Benchmark for Li2CoCl4 (Cmmm)

Net moment. Calculations give 0.429 μB/atom with r2SCANh, 0.429 μB/atom with LDA+U, 0.428 μB/atom with PBEsol+U, 0 μB/atom with r2SCAN+U+rVV10, 0.429 μB/atom with PBEsol, 0.429 μB/atom with PBE0, 0.429 μB/atom with PBE, 0 μB/atom with r2SCAN, 0 μB/atom with r2SCAN+U, 0.429 μB/atom with LDA (VWN)+U, 0.429 μB/atom with HSE06, 0 μB/atom with r2SCAN+rVV10 and 0.429 μB/atom with LDA. Measurements give 0.34 μB (saturation moment per atom, powder, in a saturating field, 2.5 K, SQUID magnetisation at 70 kOe).

Néel temperature. Calculations give 10 K with r2SCAN+U fit to orders, Monte Carlo. Experiment gives 6.8 K (by magnetic susceptibility, on a powder).